NbMoCN [#5], -1% biaxial strain in the (001) plane
functional: SevenNet-0 (machine-learned potential)
atomic volume: 10.9 A^3/atom

chromium(VI) oxide [#40], +3% uniaxial strain along [100], other dimensions held
functional: r2SCAN+D3(BJ)
remark: doubtful
calculated energy band gap: 2.06 eV
measured: unstrained CrO3 (Ama2): optical gap 2.0 eV

PdTi [Pm-3m], on the lattice of CoTi
functional: GGA-PBE
calculated energy band gap: 0.00 eV

L10 FeNi [#123], -1% biaxial strain in the (001) plane
functional: EAM (force field)
energy relative to the unstrained structure: 1.210 meV per atom
mean in-plane stress (negative in compression): -1.953 GPa

B2 LaHg, +1.5% biaxial strain in the (001) plane
functional: GGA-PBEsol
near-Fermi-level density of states (DOS, window half-width ≈ 0.2 eV): 1.369 states/eV per atom
Fermi velocity averaged over the Fermi surface: 3.443 10⁵ m/s
energy relative to the unstrained structure: 1.715 meV per atom
mean in-plane stress (negative in compression): 0.573 GPa

Cd2LaTaN4 [I-4m2], at 6 GPa
functional: GGA-PBEsol
near-Fermi-level density of states (DOS, window half-width ≈ 0.2 eV): 0.069 states/eV per atom

ordered Zr0.5Hf0.5N [#59], -2.25% uniaxial strain along [010]
functional: GGA-PBE
first-shell Zr bond distance (max.): 2.300 angstrom
mean ε_trans: 0.427 %

BaMg2Pb2 [P4/nmm], +1.5% biaxial strain in the (001) plane, other dimensions held
functional: PET-OMat-S (machine-learned potential)
energy relative to the unstrained structure: 3.035 meV per atom
mean in-plane stress (negative in compression): 0.993 GPa

TaWN2 [#156]
functional: r²SCAN
near-Fermi-level density of states (DOS, window half-width ≈ 0.2 eV): 0.752 states/eV per atom
Fermi velocity averaged over the Fermi surface: 2.635 10⁵ m/s

rutile vanadium(IV) oxide [#136]
functional: r²SCAN
near-Fermi-level density of states (DOS, window half-width ≈ 0.2 eV): 0.461 states/eV per atom
spin polarization near EF: 100 %
highest spin magnetic moment among all atomic sites: 1.129 μ_B

CaMnPb2 [#139]
functional: GGA-PBE
remark: not the ground state
calculated energy band gap: 0.00 eV

alpha-manganese sulphate, +1.5% biaxial strain in the (100) plane, other dimensions held
functional: LDA
orientationally averaged effective hole mass (harmonic average): 1.232 m₀
highest spin magnetic moment among all atomic sites: 4.835 μ_B
measured: unstrained MnSO4 (Cmcm): ordered moment 4.8 μB (for Mn, 4.2 K, neutron powder diffraction)

germanium monoselenide, freestanding sheet, +1.5% biaxial strain in its plane
functional: PET-OMat-S (machine-learned potential)
lowest zone-centre optic mode frequency (negative when imaginary): 69.02 cm-1

indium sesquioxide [#60]
functional: revTPSS
calculated Eg (direct): 0.763 eV
measured: In2O3 (Ia-3): optical gap 3.7 eV (roughly, the onset of strong absorption, above a weak onset, at an unstated temperature)

orthorhombic platinum monosilicide, +1% biaxial strain in the (100) plane
functional: GGA-PBEsol
near-Fermi-level density of states (DOS, window half-width ≈ 0.2 eV): 0.229 states/eV per atom
energy relative to the unstrained structure: 2.651 meV per atom
mean in-plane stress (negative in compression): 3.000 GPa

Sn2S3Se [P3m1]
functional: HSE06@PBE
calculated Eg (direct): 1.411 eV